First-principles data

crystal; symmetry; case; functional; remark; result; measured
cubic perovskite ZrBaO3; -; at 9 GPa; rigid-ion Morse (force field); without LO-TO splitting; highest optical phonon frequency at Γ 905 cm⁻¹; ZrBaO3 (cubic perovskite, Pm-3m) at ambient pressure: highest zone-centre phonon = 516 cm⁻¹ (single crystal, infrared reflectivity with Kramers-Kronig analysis)
In2Pt; No. 225; (001) biaxial strain, ε = +2%; GGA-PBEsol; -; min. optical phonon freq. at Γ (imag. as negative) 127.3 cm⁻¹; -
rock-salt CaO; Fm-3m; at 8 GPa; r²SCAN; -; "a 4.714 Å; density 3.556 g/cm3; avg. NN distance r_NN 2.357 Å; shortest Ca–X distance (X in the first shell) 2.357 Å; first-shell Ca bond distance (max.) 2.357 Å; relative volume change -5.822 %"; "CaO (cF8, Fm-3m) at ambient pressure: a = 4.8 Å; CaO (cubic, Fm-3m) at ambient pressure: density = 3.3 g/cm³ (293 K)"
NbTaO5; No. 10; uniaxial strain ∥ [010]: -2.25%, transverse dimensions constant; SevenNet-l3i5 (machine-learned potential); -; "elastic strain energy 3.673 meV atom⁻¹; longitudinal stress in uniaxial tension (+) or compression (−) -2.817 GPa"; -
SbInSe2Te; No. 160; -; HSE06@PBE; doubtful: the step to a band edge, which was taken from another method's bands, may not hold here; computed VBM–CBM gap 0.2 eV; -
In3AlP4; P-43m; +2.4% biaxial strain in the (001) plane, other dimensions held; GGA-PBE; -; m_e* 0.06 m₀; -
Ni3PtCo2Fe2; No. 25; -0.8% axial strain in the [100] direction; SevenNet-0 (machine-learned potential); -; "elastic strain energy 0.138 meV atom⁻¹; longitudinal stress in uniaxial tension (+) or compression (−) -0.473 GPa"; -
H12CrAs4Cl2I; No. 12; -; GGA-PBEsol; -; formation energy -0.1 eV per atom; -
CoMnY2O6; No. 187; (11-20) biaxial strain, ε = +1%; SevenNet-l3i5 (machine-learned potential); not the ground state; average volume per atom 13 A^3/atom; -
SnGeSi4O12; No. 5; (001) biaxial strain, ε = -1%; revPBE+D3; -; directionally averaged hole effective mass (harmonic mean) 3.008 m₀; -
InGeSbTe4; No. 119; -; LDA; -; electronic density of states near the Fermi level (within about 0.2 eV) 0.392 states/eV per atom; -
PbGe2S3; P-3m1; -; GGA-PBE; -; "single-crystal elastic constant C44 55.26 GPa; ν_H 0.219; longitudinal sound velocity v_l (polycrystalline) 4.500 km/s; polycrystalline shear wave velocity 2.699 km/s; elastic Debye temperature θ_D 315.9 K"; -
Li2I3; No. 167; at 4 GPa; GGA-PBEsol; -; average volume per atom 25 A^3/atom; -
InH2F; P4/mmm; -1.5% uniaxial strain along [001]; r²SCAN; -; average volume per atom 15 A^3/atom; -
1T-HfS2; -; +2% axial strain in the [1-100] direction; LDA; -; m_e* 0.52 m₀; -
TiSi; No. 65; -; MACE-MPA-0 (machine-learned potential); -; average volume per atom 14 A^3/atom; -